Simulation summary

compound, symmetry, case, experimental value, functional, volume per atom [Å^3/atom]
molybdenum(VI) oxide, #122, -, MoO3 (Pnma): volume = 12.68 Å³/atom (diffraction), r²SCAN+U, 17
CuTa23N12, #6, no spin, -, r2SCAN, 13
CeRhAuSi, #63, -, -, r2SCAN, 20
Cs2Cu3Se4, Fmmm, -, -, r2SCAN, 29
Lu8Hf3Se18, Cm, -, -, r²SCAN+D4, 26
strontium scandate, #63, -, -, HSE06, 13
WMo2O6, I4/m, -, -, r²SCAN+U, 15
NiTcSbO7, #147, -, -, r²SCAN+U+rVV10, 13
Y10O9(O2)6, #12, -, -, r²SCAN+rVV10, 13
Li3Mg6HfTaO12, #22, -, -, r2SCAN, 10
MnGeO4, #65, -, -, r²SCAN+rVV10, 9
Ti2GeO6, I4/m, -, -, r2SCAN, 11
Ba2LaYPd4, #6, -, -, r2SCAN, 27
YI, P-6m2, -, -, r2SCAN, 29
Zr2Ni12P7, #174, -, volume = 11.93 Å³/atom (diffraction), r2SCAN, 12
YBiMgSiO6, #7, -, -, r2SCAN, 11
CsRbPtGe2, #2, -, -, r²SCAN+rVV10, 31
Te2SO7, #31, -, volume = 14.33 Å³/atom (diffraction), r²SCAN+D4, 14
ordered Rb0.5Li0.5Sn, #15, -, -, r²SCAN+rVV10, 33
Bi14SnTcAs8S12, #156, -, -, r²SCAN+rVV10, 26
MgZn2Be3Te6, #5, -, -, r²SCAN+rVV10, 26
CsNb2AsS2, #187, -, -, r²SCAN+rVV10, 21
Zr3Pt4, R-3, -, -, r2SCAN, 18
CsPdRh2Te6, #162, -, -, r2SCAN, 30